Simulation summary

γ''-FeN, at 12 GPa / PBE (remark: doubtful) / D(E) averaged from about 0.2 eV below to about 0.2 eV above E_F 0.636 states/eV per atom / ⟨v_F⟩ 3.709 10⁵ m/s
Sc4InN5 in R-3m, +2.4% biaxial strain in the (0001) plane / PBE / strain-induced change in total energy 17.68 meV per atom / mean in-plane stress σ_∥ (positive = tensile) 9.802 GPa
K2GeAs2 in Ibam / PET-OMAD-S (machine-learned potential) / formation energy from the elements -0.38 eV per atom
Ruddlesden–Popper La2Ag2Ti3O10 / PET-OMat-S (machine-learned potential) / atomic volume 12.9 Å³ per atom [observed: volume 12.43 Å³/atom (diffraction)]
cubic Cs2SnI6 in Fm-3m, -1% biaxial strain in the (110) plane / r2SCAN+D3(BJ)-ATM / computed direct gap E_g,dir 0.309 eV
ordered InSe0.5S0.5, two-dimensional crystal / PBEsol+D3(BJ) / electron effective mass m* 0.21 m_e
rhombohedral LiBiO3 in R-3 / PBEsol / total (electronic + ionic) dielectric constant 14.0
rhombohedral ordered ZnS0.4Se0.4Te0.2 in R3m, +2.4% biaxial strain in the (10-10) plane / PET-MAD-S 1.6 (machine-learned potential) / strain-induced change in total energy 9.235 meV per atom / mean in-plane stress σ_∥ (positive = tensile) 2.671 GPa
rhombohedral LaAlO3 / r²SCAN / lowest ω_opt(Γ) (< 0 if imaginary) 32.11 cm⁻¹
P, sheet / r²SCAN / computed energy gap 1.11 eV
γ-TiAl in P4/mmm / LDA / atomic volume 15.2 Å³ per atom
β-Ga2O3, +1% uniaxial strain along [010] / HSE06@PBE / computed direct gap E_g,dir 3.607 eV [observed: unstrained Ga2O3 (β, C2/m): smallest direct gap 4.9 eV (ARPES)]
trigonal TiMo4Cr3N8 in P3m1, at 2 GPa / r²SCAN / cell length a 2.801 Å / lattice parameter c 21.74 Å / mass per unit volume 7.865 g cm⁻³ / average nearest-neighbor distance ⟨d_NN⟩ 2.089 Å / d_min(N–first shell) 2.025 Å / maximum first-shell N–neighbour separation r_max 2.207 Å
GaPO4 in I-4, +1.2% uniaxial strain along [110] / HSE06@PBE / computed direct gap E_g,dir 7.011 eV [observed: unstrained GaPO4 (P3121): band gap 7.1 eV]
Cd2Mg2S3Te in P3m1 / MACE-MPA-0 (machine-learned potential) / formation energy from the elements -0.94 eV per atom
orthorhombic Bi2S3 in Pnma, -2% uniaxial strain along [010] / PBE+D3(BJ) / maximum first-shell Bi–neighbour separation r_max 3.246 Å / ⟨ε_⊥⟩ 0.690 %
orthorhombic Zn2Cd4SeTe5 in Pmm2 / PBEsol+D3(BJ) / atomic volume 29.7 Å³ per atom
monoclinic HfPtS4 in P2/m, +0.75% biaxial strain in the (100) plane / MS2 / electron effective mass m* 0.45 m_e
monoclinic NaOH, -1% uniaxial strain along [100] / PBE / atomic volume 11.2 Å³ per atom [observed: unstrained NaOH (P21/m): volume 10.98 Å³/atom (diffraction)]
Ga4Al4As7Sb in Pm / PET-OMAD-S (machine-learned potential) / formation energy from the elements -0.33 eV per atom
cubic BaTiO3 / LDA / relative energy vs. the R3m polymorph 2.05 meV per atom
monoclinic ordered TiTa0.5Nb0.5N2 in P2/m / vdW-DF-cx / computed energy gap 0.00 eV
orthorhombic Hf3MoN2 in Amm2, +1.2% uniaxial strain along [001] / PBEsol / D(E) averaged from about 0.2 eV below to about 0.2 eV above E_F 0.509 states/eV per atom / strain-induced change in total energy 2.373 meV per atom / applied uniaxial stress (σ > 0 for tension) 4.351 GPa
monoclinic Mn3WP2As2 in Pm, +3.6% biaxial strain in the (001) plane, other dimensions held / LDA / D(E) averaged from about 0.2 eV below to about 0.2 eV above E_F 0.563 states/eV per atom / spin polarization near E_F -22.03 % / max. atomic spin moment m_s 2.072 μB